{"formula": "trigonal Zr2Ti3NbN6", "sg": "P3m1", "case": "Bi_Zr defect (site 1 of 2), substitution level 1/8", "xc": "PBEsol", "substitution energy [eV]": 7.8}
{"formula": "La3Fe2Sb3O14", "sg": "R-3m", "xc": "PBEsol", "density of states within about 0.4 eV of the Fermi level [states/eV per atom]": 0.273, "spin polarisation near the Fermi level [%]": -92.56, "largest spin moment on one atom [μB]": 3.677}
{"formula": "trigonal BeCdHgS3", "sg": "P3m1", "xc": "PBEsol", "electron effective mass [m_e]": 0.13}
{"formula": "trigonal Hf3ZrBi2P2", "sg": "P3m1", "xc": "PET-OMAD-S (machine-learned potential)", "volume [Å³/atom]": 21}
{"formula": "trigonal TiMnCrO6", "sg": "P312", "xc": "PBEsol", "remark": "not the ground state", "density of states within about 0.4 eV of the Fermi level [states/eV per atom]": 0.360, "spin polarisation near the Fermi level [%]": 84.87, "largest spin moment on one atom [μB]": 2.633, "energy of mixing from TiMn2O6 and TiCr2O6 in the P-31m structure [meV/atom]": 15.73}
{"formula": "monoclinic LaHfNbN3", "sg": "P2_1/m", "case": "Hf_Nb[0] defect, 24-atom cell, chemical potentials of the pure elements", "xc": "HSE06", "remark": "doubtful: it includes the strain energy of another functional's geometry", "formation energy [eV]": -0.7}
{"formula": "HoCuAs2", "sg": "P4/nmm", "measured": "volume = 18.34 Å³/atom (diffraction)", "xc": "MACE-MPA-0 (machine-learned potential)", "volume [Å³/atom]": 19}
{"formula": "layered perovskite Sr2RuO4 (100)", "case": "7.7 Å slab", "xc": "r2SCAN", "surface energy [J/m2]": 1.2}
{"formula": "Rb2PdCl4F2", "sg": "C2/m", "case": "Ba substituting for Rb, 1 in 8", "xc": "HSE06", "remark": "doubtful: a missing or small moment may come from starting with too little spin, or none", "theoretical widest gap near the Fermi level [eV]": 2.188, "net spin moment of the cell [μB]": 0.000, "largest spin moment on one atom [μB]": 0.000}
{"formula": "monoclinic CdAs2", "sg": "P2_1/c", "measured": "CdAs2 (tetragonal, I4122): band gap = 1.0 eV", "xc": "HSEsol", "theoretical band gap [eV]": 0.6}
{"formula": "tetragonal Ta3Ag2", "sg": "I4/mmm", "xc": "PET-MAD-S 1.6 (machine-learned potential)", "shear modulus (Hill average) [GPa]": 48.48, "Young's modulus (Hill average) [GPa]": 131.1, "elastic constant C11 [GPa]": 180.6, "elastic constant C12 [GPa]": 144.8, "elastic constant C13 [GPa]": 119.6, "elastic constant C33 [GPa]": 200.2}
{"formula": "monoclinic WSi7GeC7", "sg": "Cm", "case": "near pair", "xc": "r2SCAN", "density of states within about 0.4 eV of the Fermi level [states/eV per atom]": 0.169}